According to r2SCAN+D3(BJ), C2ClNO (space group P-1, No. 2) (remark: doubtful) has a hole mass (harmonic mean over directions) of 4.292 m_e. According to DFT (PBEsol), the Zn-Ni compound ZnNi5 (space group P-62m, No. 189) has a density of states within about 0.2 eV of the Fermi level of 1.501 states/eV per atom, a spin polarisation near the Fermi level of -66.68 %, a largest spin moment on one atom of 0.402 μB, a magnetocrystalline anisotropy (positive for an easy axis) of 0.022 meV/atom, a magnetocrystalline anisotropy per volume (positive for an easy axis) of 0.334 MJ/m³ and an orbital moment of the most magnetic element of 0.032 μB. At the r2SCAN meta-GGA level, ytterbium platinum boride (YbPt3B2) (space group P6/mmm, No. 191) (remark: doubtful: two programs disagree under PBEsol) shows a volume of 13.8 Å³/atom. At the TASK level, W3S2Se2Te2 (space group P3m1) (at 0.5 GPa) shows a mean electron effective mass of 0.63 m_e. According to DFT-LDA, the Nb-Co-Pt compound Nb6CoPt (space group Pm-3, No. 200) (remark: doubtful: it includes the strain energy of another functional's geometry) has a formation energy of -0.21 eV/atom. At the DFT (PBEsol) level, the Pd-Hg-In compound PdHgIn4 (space group P4/mmm, No. 123) shows a density of states within about 0.4 eV of the Fermi level of 0.344 states/eV per atom. At the HSE06+BSE level, C2Br6Zn (space group P21/c, No. 14) (at a pressure of 2 GPa) shows a binding energy of the lowest direct exciton of 1.052 eV and an energy of the lowest bright exciton of 2.592 eV. At the DFT (PBEsol) level, lanthanum iron oxide (La2FeO4) (space group I4/mmm, No. 139) shows a reflectance at 589 nm of 9.153 %, a refractive index at 589 nm of 1.710, an extinction coefficient at 589 nm of 0.430, a refractive index at 193 nm of 2.441 and an extinction coefficient at 193 nm of 1.200. According to r2SCAN meta-GGA, ordered CuBTe0.25S0.25Se1.5 (space group P1, No. 1) has a hole mass (harmonic mean over directions) of 0.383 m_e. At the DFT-LDA level, manganese gold antimonide (MnAu5Sb) (space group P4/mmm, No. 123) (remark: without LO-TO splitting) shows a highest zone-center phonon frequency of 173 cm-1. According to r2SCAN meta-GGA, Ag3SO4F (space group P-43m) has a volume of 13.8 Å³/atom. According to r2SCAN meta-GGA, AlAgSiTe2Se2 (space group C2, No. 5) (C2 chemical order, 33% hetero-pairs) has an energy relative to the C2 order with 100% unlike pairs of 25.74 meV/atom. At the rVV10 level, C12H12CrO6 (space group R3, No. 146) (at a pressure of 1 GPa) shows a volume of 9.1 Å³/atom. Experimentally, C12H12CrO6 (R3) at ambient pressure has a volume of 10.30 Å³/atom (293 K, diffraction). At the rVV10 level, C2H12F6N6Ti (space group C2/m, No. 12) (ε_biax = -1.2% in the (001) plane) shows an energy relative to the unstrained cell of 0.661 meV/atom and a mean in-plane stress, positive in tension of -0.876 GPa. At the r2SCAN meta-GGA level, copper tin telluride (Cu2SnTe3) (space group Cm, No. 8) (ordered Cm structure) shows a density of 6.041 g/cm³, a mean distance to the nearest neighbour of 2.604 Å, a lattice constant a of 7.485 Å, a lattice constant b of 12.98 Å, a lattice constant c of 7.527 Å and a β of the conventional cell of 109.1 °. In experiments on Cu2SnTe3 (cubic, F-43m), the density is 6.28 g/cm³ (calculated from X-ray cell). At the r2SCAN meta-GGA level, the Li-Th-Bi compound Li2ThBi2 (space group P-3m1, No. 164) (at a pressure of 3 GPa) shows a volume of 26.8 Å³/atom. At the DD-r2SCANH level, ordered ScGa2Al0.5In0.5O6 (space group C2, No. 5) shows a calculated smallest direct gap of 5.663 eV. According to DFT (PBEsol), wolframite-type InVO4 (space group P2/c) has a volume of 11.0 Å³/atom. Measurements on InVO4 (Cmcm) find a volume of 13.53 Å³/atom (diffraction). At the r2SCAN meta-GGA level, ordered Ta0.5Nb0.5W0.5Mo0.5 (space group Imm2, No. 44) shows a volume of 16.8 Å³/atom. According to DFT (PBEsol), Sc4CPb2 (space group I4/mmm, No. 139) has a shear modulus (Hill average) of 45.17 GPa, a Young's modulus (Hill average) of 114.1 GPa, an elastic constant C11 of 182.8 GPa, an elastic constant C12 of 33.68 GPa, an elastic constant C13 of 29.39 GPa and an elastic constant C33 of 171.4 GPa. At the LAK level, Ag5Li3 (space group P4/mmm) (at 6 GPa) shows a calculated band gap of 0.00 eV. According to r2SCAN meta-GGA, Mn4SSe3 (space group Amm2) (remark: not the ground state) has a density of 4.047 g/cm³, a mean distance to the nearest neighbour of 2.505 Å, a lattice constant a of 4.133 Å, a lattice constant b of 8.285 Å, a lattice constant c of 11.71 Å and a mean distance from the Mn site to its 4 nearest neighbours of 2.535 Å. At the HSE06 hybrid DFT level, uranium iron germanide (UFe6Ge6) (space group P6/mmm, No. 191) shows a calculated band gap of 0.00 eV. At the DFT (PBEsol) level, the U-Pt compound UPt (space group Cmcm, No. 63) (+3.6% biaxial strain in (001), no Poisson relaxation) (remark: doubtful: a label or description may not fit the structure that was computed; without LO-TO splitting) shows a highest zone-center phonon frequency of 124 cm-1.